First-principles data

MgAl2O4 spinel (Fd-3m); PET-MAD (a learned potential that was trained on r²SCAN), at its own relaxed structure and not DFT's; formation energy from the elements -3.26 eV/atom [lab value: formation enthalpy -3.3877 eV/atom (spinel, 298 K)]
rock-salt lanthanum monoselenide; MS2; formation energy from the elements -2.09 eV/atom [lab value: formation enthalpy -398.5 kJ/mol (298.15 K, derived from measured atomisation enthalpy, Knudsen effusion mass spectrometry)]
chalcopyrite zinc tin arsenide; PBE+D3; formation energy from the elements -0.13 eV/atom [lab value: formation enthalpy -58.6 kJ/mol, or -0.152 eV/atom]
ilmenite ferrous titanate; DFT-r2SCAN; formation energy from the elements -2.54 eV/atom [lab value: formation enthalpy -295.55 kcal/mol (298 K)]
1T-nickel ditelluride; r²SCANh; formation energy from the elements -0.25 eV/atom [lab value: formation enthalpy -21 kcal/mol (298 K)]
NaCl-type lithium bromide; BEEF-vdW; formation energy from the elements -1.58 eV/atom [lab value: formation enthalpy -83.9 kcal/mol (NaCl type, 298 K)]
hexagonal Laves phase ScFe<sub>2</sub> (P6<sub>3</sub>/mmc); BEEF-vdW, with its ensemble's spread; formation energy from the elements -0.24 eV/atom
PbFeO(BO<sub>3</sub>) (Pnma); DFT (LDA); formation energy from the elements -1.88 eV/atom
beta-selenium tetrachloride; PET-OMat (a learned potential that was trained on PBE), at its own relaxed structure and not DFT's; formation energy from the elements -0.35 eV/atom [lab value: formation enthalpy -46 kcal/mol, or -0.399 eV/atom]
honeycomb lithium iridate; BEEF-vdW; formation energy from the elements -1.41 eV/atom
CsCl-type RuGa, using the r²SCAN-relaxed structure; RPA; formation energy from the elements -0.33 eV/atom [lab value: formation enthalpy -70.8 kJ/mol (powder, high-temperature direct synthesis calorimetry)]
PrScO3 (Pnma); revPBE+D3; formation energy from the elements -3.46 eV/atom
bütschliite K<sub>2</sub>Ca(CO<sub>3</sub>)<sub>2</sub>; vdW-DF-cx; formation energy from the elements -2.12 eV/atom
BaGa<sub>2</sub>Ge<sub>2</sub>O<sub>8</sub> (P2<sub>1</sub>/c); r²SCAN0; formation energy from the elements -2.26 eV/atom
Ni<sub>2</sub>B (dinickel boride) (I4/mcm); MS2; formation energy from the elements -0.19 eV/atom [lab value: formation enthalpy -63.8 kJ/mol, or -0.22 eV/atom (tetragonal, 298 K)]
chalcopyrite AgFeSe<sub>2</sub>; r²SCAN+rVV10; formation energy from the elements -0.28 eV/atom
cubic niobium mononitride; DFT (LDA); formation energy from the elements -1.37 eV/atom [lab value: NbN (ε, hexagonal, P63/mmc): formation enthalpy -234 kJ/mol]
CoPt3 (Pm-3m); DFT-HSE06; formation energy from the elements -0.33 eV/atom
calcite-type FeBO3 (R-3c); DFT-PBE; formation energy from the elements -1.77 eV/atom
L10 FePt (P4/mmm); optB88-vdW; formation energy from the elements -0.22 eV/atom [lab value: formation enthalpy -45.9 kJ/mol (give or take 0.02)]
YB<sub>6</sub> (yttrium hexaboride) (Pm-3m); r²SCAN+D4; formation energy from the elements -0.47 eV/atom
HoPt3 (Pm-3m); vdW-DF3-opt2; formation energy from the elements -1.08 eV/atom
Zr2Ag (I4/mmm); DFT-HSE06; formation energy from the elements -0.11 eV/atom
KTiO(AsO4) (Pna21); PBE0; formation energy from the elements -2.25 eV/atom